Computed values

compound; space group; system; method; remark; result; expt.
Ta₃WMo₂; Amm2, orthorhombic; W_Ta⁰ (next to 4 Mo, 6 Ta and 4 W), 24-atom cell; DFT-PBEsol; -; density of states within about 0.4 eV of the Fermi level 0.625 states/eV per atom; -
Nb₂O₅ (niobium(V) oxide); Pbam, orthorhombic; N_O (site 2 of 3), 1 in 20; HSE06@PBE; doubtful; computed widest gap near the Fermi level 1.933 eV; undoped Nb2O5 (orthorhombic T-phase, Pbam): band gap 3.42 eV (powder, UV-vis spectroscopy)
NaCl-type cesium iodide(001) slab; -; 11.5 Å film; DFT-r2SCAN; -; computed band gap 4.6 eV; bulk CsI (Pm-3m): band gap 6.2 eV
WHf₃S₅Se₃; Pm, monoclinic; -; optB88-vdW; -; density of states within about 0.4 eV of the Fermi level 0.366 states/eV per atom; -